Calculated properties

| compound | space group | system | method | remark | result | experiment |
|---|---|---|---|---|---|---|
| Ni2Cu | P-3m1, No. 164 | - | PW91 | - | calculated band gap 0.00 eV | - |
| In4As2NSb | Pm | - | LAK | doubtful: it includes the strain energy of another functional's geometry | energy of formation -0.19 eV/atom | - |
| Sr2HfPbO6 | Pmm2, No. 25 | - | LAK | - | mean electron mass 0.26 m_e | - |
| BaTiV2O8 | I-4m2 | - | LDA | - | energy of formation -2.75 eV/atom | - |
| LiBS2 | R3m | - | PBEsol | - | calculated smallest direct gap 1.095 eV | - |
| Ho4Mn3B6 | R-3m, No. 166 | - | PBE | - | energy of formation -0.38 eV/atom | - |
| h-BN | - | - | GW (G0W0@LDA) | - | calculated smallest direct gap 4.984 eV | BN (hexagonal (layered), P63/mmc): smallest direct gap = 6.42 eV (film, 300 K, photocurrent excitation spectroscopy) |
| Pb2TeS | Imma, No. 74 | - | PBE | doubtful | density of states within about 0.2 eV of the Fermi level 0.137 states/eV per atom | - |
| zinc-blende SiGe | F-43m | - | optB88-vdW | - | shear modulus (Hill average) 56.15 GPa; Young's modulus (Hill average) 133.4 GPa; energy relative to the Pmm2 structure 4.74 meV/atom | - |
| MoSi2-type Au2Al | - | - | r²SCAN | - | volume 16.4 Å³/atom | - |
| In2Ga2SeTe3 | Fmm2 | -1.5% biaxial strain in the (100) plane | r²SCAN | doubtful: the gap is so narrow that the bands may be inverted | mean electron mass 0.20 m_e | - |
| FePt2 | I4/mmm, No. 139 | lattice parameters set to FeNi2 values | PBE | - | lowest optical phonon at the zone centre (negative if imaginary) 152.4 cm⁻¹ | - |
| ScAl3O6 | Cm, No. 8 | - | PBEsol | doubtful | mean electron mass 1.03 m_e | - |
| LiZrNbCu | Pmm2 | - | r²SCAN | - | density of states within about 0.2 eV of the Fermi level 0.708 states/eV per atom | - |
| HfSiC2 | P3m1 | -0.5% biaxial strain in the (11-20) plane | HSE06 | - | calculated smallest direct gap 1.642 eV | - |
| MnAu | C2/m, No. 12 | (100)-plane biaxial strain: -1.5% | rSCAN | - | net moment 0.00 μB/atom | - |
| SmAgGa3 | I-4m2, No. 119 | - | PBE | - | energy of formation -0.44 eV/atom | - |
| Ga3AlP3Sb | P3m1, No. 156 | (10-10)-plane biaxial strain: +3% | PET-OMAD-S+D3(BJ) (machine-learned potential) | - | volume 22.2 Å³/atom | - |
| HfTiSe4 | P-3m1, No. 164 | - | PBE+D3(BJ) | - | energy of formation -1.21 eV/atom | - |
| NiSO4 | Cmcm, No. 63 | - | r²SCAN | - | net moment 0.00 μB/atom | - |
| NbPF | Cmmm | -1.2% uniaxial strain along [010] | PBEsol | - | longest distance from Nb to its first shell of neighbours 2.163 Å; mean transverse strain 0.283 % | - |
| SnTiFe2H2 | Amm2, No. 38 | - | PBE | - | energy of formation 0.08 eV/atom | - |
| SbCl3 | R-3, No. 148 | - | HSE06@PBE | - | calculated smallest direct gap 4.368 eV | - |
| Mg4Zn3O7 | R-3m, No. 166 | - | LDA | doubtful: it includes the strain energy of another functional's geometry | energy of formation -2.29 eV/atom | - |